r2SCAN+D3(BJ) gives W3VS8 (P-6m2) a heat of formation of -1.0 eV/atom.
Experimentally, Ba2NiOsO6 (Fm-3m) has an ordered moment of 2.13 μB (for Ni, 5 K, neutron powder diffraction in 45 kOe). DFT-HSE06 gives double perovskite Ba2NiOsO6 a max. atomic spin moment ms of 1.744 μB.
HSE06+D3(BJ) gives tetragonal SrRuAs (P4/nmm) a bulk modulus B of 40 GPa.
DFT-r2SCAN predicts that rhombohedral Cd6Ni (R-3) has a DOS within ~0.2 eV of EF of 0.321 states/eV per atom, a Voigt–Reuss–Hill shear modulus of 6.76 GPa, an E_Hill of 19.69 GPa, a C11 of 93.21 GPa, a C12 of 71.08 GPa and a C13 of 62.18 GPa.
MS-PBEl predicts that monoclinic Rh2Pt5 (C2/m) (remark: doubtful: it includes the strain energy of another functional's geometry) has a heat of formation of 0.0 eV/atom.
AM05+SOC predicts that tetragonal Ti4NiRh (P4/mmm) has a DOS within ~0.2 eV of EF of 0.713 states/eV per atom.
PBEsol+DMFT predicts that InNi3Sn3 (Cm) has a largest persistent d-electron local moment in the paramagnet of 0.052 μB, a largest instantaneous d-shell magnetic moment of 0.966 μB and a QP mass enhancement of 1.169.
DFT-r2SCAN gives monoclinic ZnGa2SeTe3 (C2) a heat of formation of -0.5 eV/atom.
rVV10 predicts that triclinic C18H12ClN3O3 (P-1) (at 8 GPa) has a d_max from Cl to its first coordination shell of 1.747 Å and a volume change of -21.31 %.
DFT (LDA) gives tetragonal LiCd2GaSe4 (I-4) a Debye temperature (elastic) of 206.4 K.
r2SCAN+rVV10 predicts that WVS2Se2 (P3m1) has a heat of formation of -0.7 eV/atom.
DFT-r2SCAN gives hexagonal Ti3Co2Al3 (P-62m) a C33 of 233.4 GPa, a C44 of 90.62 GPa, a Poisson's ratio νH in the Hill approximation of 0.262, a longitudinal acoustic velocity (polycrystalline average) of 7.289 km s⁻¹, an aggregate shear-wave velocity VS of 4.142 km s⁻¹ and a Debye temperature (elastic) of 562.6 K.
PET-MAD-S 1.6 (machine-learned potential) gives Pb5HgS6 (C2/m) (+1.6% biaxial strain in the (001) plane, other dimensions held) an energy relative to the unstrained structure of 4.736 meV per atom and an average in-plane stress (tensile positive) of 1.754 GPa.
DFT-PBEsol gives monoclinic AuCrS2 (P2/c) (remark: not the ground state) a heat of formation of -0.5 eV/atom.
DFT-HSE06 predicts that CaTiCl6 (R-3m) has a calculated Eg^dir of 3.508 eV.
SevenNet-0 (machine-learned potential) gives tetragonal Fe6CoSi (P4/mmm) (+0.5% (110) biaxial strain) a V/N of 11 Å3/atom.